Simulation summary

revPBE run on AlGa₄P₅ [Imm2, orthorhombic] (remark: doubtful: it includes the strain energy of another functional's geometry) finished: formation energy per atom = -0.45 eV/atom
DFT-PBEsol run on Sn₄GeS₃Te₂ [R3m, rhombohedral] finished: formation energy per atom = -0.34 eV/atom
AM05 run on Al₆GaScN₈ [F4̄3m, cubic] (remark: doubtful: it includes the strain energy of another functional's geometry) finished: formation energy per atom = -1.37 eV/atom
PET-OMat-S+D3(BJ) (machine-learned potential) run on Hf₂SSe₃ [C2/m, monoclinic] finished: formation energy per atom = -1.43 eV/atom
PET-OMAD-S (machine-learned potential) run on SnWTe₃Se [C2/m, monoclinic] (remark: doubtful: it relaxed to a cell whose proportions differ from the given one's by over 8%) finished: formation energy per atom = -0.05 eV/atom
DFT-PBEsol run on α-quartz silica finished: formation energy per atom = -2.88 eV/atom; vs experiment: formation enthalpy -910.94 kJ/mol (alpha, 298 K)
DFT-r2SCAN run on Ti₂Zr₂NbHfN₆ [Amm2, orthorhombic] finished: formation energy per atom = -1.77 eV/atom
PET-OMAD-S+D3(BJ) (machine-learned potential) run on PtSnS₄ [P2/m, monoclinic] finished: formation energy per atom = -0.58 eV/atom
PBEsol+D3(BJ) run on wurtzite gallium phosphide [P6₃mc, hexagonal] finished: formation energy per atom = -0.34 eV/atom; vs experiment: GaP (F-43m): formation enthalpy -103.2 kJ/mol (298 K, tin solution calorimetry)
PET-OMat-S (machine-learned potential) run on NbTaC₂ [R3̄m, rhombohedral] finished: formation energy per atom = -0.58 eV/atom
DFT-r2SCAN run on Sn₂CGe [P6₃mc, hexagonal] (remark: doubtful: it includes the strain energy of another functional's geometry) finished: formation energy per atom = 0.65 eV/atom
PBE+D3(BJ) run on GaTeCl [Pnnm, orthorhombic] finished: formation energy per atom = -0.74 eV/atom
DFT (LDA) run on Zr2TaNb2N5 [Imm2] (remark: doubtful: it includes the strain energy of another functional's geometry) finished: formation energy per atom = -1.93 eV/atom
DFT-PBE run on B2 AgSc finished: formation energy per atom = -0.28 eV/atom; vs experiment: formation enthalpy -52.5 kJ/mol
DFT-PBEsol run on RuMnP₂ [P2₁/m, monoclinic] finished: formation energy per atom = -0.70 eV/atom
DFT-PBE run on Al₆NbTa [C2/m, monoclinic] finished: formation energy per atom = -0.37 eV/atom
DFT-PBE run on cadmium chromium sulfide thiospinel finished: formation energy per atom = -0.72 eV/atom
DFT-PBEsol run on Ni₃CoRh [Imm2, orthorhombic] finished: formation energy per atom = 0.04 eV/atom
PBE+D3(BJ) run on 4Hb-tantalum diselenide finished: formation energy per atom = -0.81 eV/atom
DFT-PBEsol run on TiGe₂O₆ [C2, monoclinic] finished: formation energy per atom = -2.12 eV/atom
DFT-PBE run on Ta5NbS4O4 [Pm] finished: formation energy per atom = -1.36 eV/atom
vdW-DF run on Ge₃Si [C2/m, monoclinic] (remark: doubtful: it includes the strain energy of another functional's geometry) finished: formation energy per atom = 0.08 eV/atom
DFT (LDA) run on ZrCs₂PAs [Immm, orthorhombic] (remark: doubtful: it includes the strain energy of another functional's geometry) finished: formation energy per atom = -0.27 eV/atom
MS2 run on NaK₅Sb₂ [P3m1, trigonal] finished: formation energy per atom = -0.40 eV/atom